DFT results

According to PBEsol, Ge2Sn2S3Se in R3m has an elastic constant C44 of 25.14 GPa, a Poisson's ratio (Hill average) of 0.294, a longitudinal speed of sound in a polycrystal of 3.918 km/s, a transverse speed of sound in a polycrystal of 2.115 km/s and an elastic Debye temperature of 250.4 K.
According to revTPSS, cubic AlCo3 in Fm-3m has a volume of 11.0 Å³ per atom.
At the BLYP level, beta-lithium aluminide (ε_biax = +2.25% in the (110) plane) shows a computed band gap of 0.00 eV. In experiments on unstrained LiAl (NaTl type, Fd-3m), the band gap is 0 eV (metallic, no gap).
According to LDA, CaLaS2 in P4/mmm has a formation energy of -2.31 eV per atom.
According to RS-DDH, tetragonal LiO (lithium peroxide) in P4_2/mnm (-3% (001) biaxial strain, out-of-plane dimension fixed) has a computed smallest direct gap of 8.083 eV. In experiments on unstrained LiO (P63/mmc), the optical gap is 3.0 eV (powder, 295 K, UV/Vis diffuse reflectance).
At the HSE06+D3 level, LiH2I in Pmmn shows a volume of 20.2 Å³ per atom.
At the LDA level, tetragonal Li2CN2 (lithium cyanamide) in I4/mmm shows a computed smallest direct gap of 3.436 eV.
According to PET-OMAD-S (machine-learned potential), tetragonal Bi2O2Se (bismuth oxyselenide) in I4/mmm has a mean lattice thermal conductivity at 300 K of 2.540 W/(m K), a lattice thermal conductivity across the c axis at 300 K of 3.056 W/(m K), a lattice thermal conductivity along the c axis at 300 K of 1.509 W/(m K) and a mean lattice thermal conductivity at 300 K with a single isotope of each element of 2.558 W/(m K). In the lab, it shows a thermal conductivity of 1 W/(m K) (polycrystal, 295 K, measured total), a thermal conductivity of 1.74 W/(m K) (single crystal, in the basal plane, 300 K, frequency-domain thermoreflectance) and a thermal conductivity of 0.92 W/(m K) (single crystal, along c, 300 K, frequency-domain thermoreflectance).
According to PBEsol, Tl2Ga3P3S3 in Pm has a transverse speed of sound in a polycrystal of 1.879 km/s and an elastic Debye temperature of 219.2 K.
At the rVV10 level, SnSeS4 in P2/m (at 4 GPa) shows a volume of 20.8 Å³ per atom.
According to r2SCAN, orthorhombic Al2RhRu2Ti in Cmmm (+1.2% [010] uniaxial strain) has a volume of 13.7 Å³ per atom.
According to r2SCAN, hexagonal AlGaPt2Zr2 in P-6m2 has a volume of 17.2 Å³ per atom.
At the r2SCAN level, Ti2Zr2BiSb in Cmcm shows a density of states within about 0.4 eV of the Fermi level of 0.936 states/eV per atom and a highest zone-centre vibration of the computed cell of 257.0 cm⁻¹.
According to PET-OMAD-S (machine-learned potential), YGe2 in Fddd has a highest zone-centre vibration of the computed cell of 233.6 cm⁻¹.
At the HSEsol level, rhombohedral Ge7Si3 in R3m (ε_biax = +2.4% in the (11-20) plane) shows a volume of 22.3 Å³ per atom.
According to MACE-MPA-0 (machine-learned potential), orthorhombic MoV2O8 in Cmm2 (-1.5% [010] uniaxial strain) has an energy relative to the unstrained cell of 1.697 meV/atom and a uniaxial stress, positive in tension of -2.486 GPa.
At the PBEsol level, rhombohedral GaZnAgSr in R3m shows a volume of 23.1 Å³ per atom.
At the PBEsol level, orthorhombic RuY2P in Amm2 shows a bulk modulus of 104 GPa.
At the MS-PBEl level, tetragonal InCuGeO4 in I-4 shows a density of states within about 0.2 eV of the Fermi level of 0.634 states/eV per atom.
At the HSE06 level, tetragonal In2AsP in P4/mmm shows a density of states within about 0.4 eV of the Fermi level of 0.377 states/eV per atom, a highest zone-centre vibration of the computed cell of 234.8 cm⁻¹ and an energy of mixing from InP and InAs in the Fm-3m structure of 13.56 meV/atom.
At the HSE06 level, monoclinic K2Fr4I5Br in C2/m (remark: doubtful: it includes the strain energy of another functional's geometry) shows an energy of mixing from Fr2KI3 and Fr2KBr3 in the P-3m1 structure of 1.720 meV/atom.
At the PBEsol level, tetragonal BiCu3S4 in I-42m shows a density of states within about 0.2 eV of the Fermi level of 0.617 states/eV per atom.
According to PBEsol, Cu5Ge in C2/m has a volume of 11.9 Å³ per atom.
At the PBEsol level, monoclinic In2ScYN4 in C2/m (ε_biax = +1.2% in the (001) plane) shows a static dielectric constant of 56.9.
At the LAK level, orthorhombic InSc4YN6 in Pmmm (remark: doubtful: it includes the strain energy of another functional's geometry) shows a formation energy of -1.66 eV per atom.
At the MS0 level, rhombohedral SnSi7 in R3m (ε_biax = -3% in the (0001) plane) shows a volume of 20.7 Å³ per atom.
At the r2SCAN level, tetragonal CuPt2Sc in I4/mmm shows a density of 13.59 g/cm³, a mean distance to the nearest neighbour of 2.754 Å, a lattice constant a of 4.027 Å, a lattice constant c of 7.517 Å and a mean distance from the Cu site to its 12 nearest neighbours of 2.785 Å.
According to r2SCAN, orthorhombic Sn5Ag in Cmmm has a density of states within about 0.2 eV of the Fermi level of 0.468 states/eV per atom.
At the PBEsol level, YCo4Sn in Cmmm shows a bulk modulus of 131 GPa.
According to PBEsol, MgNi4Sb in F-43m has a bulk modulus of 151 GPa.
At the PET-OMat-S (machine-learned potential) level, tetragonal Rh2MoTi3 in P4/mmm shows a shear modulus (Hill average) of 52.22 GPa, a Young's modulus (Hill average) of 142.7 GPa, an elastic constant C11 of 231.2 GPa, an elastic constant C12 of 181.0 GPa, an elastic constant C13 of 114.3 GPa and an elastic constant C33 of 320.0 GPa.
According to MACE-MPA-0 (machine-learned potential), Ca5TeSe4 in Immm has a lowest optical phonon at the zone centre (negative if imaginary) of 64.45 cm⁻¹.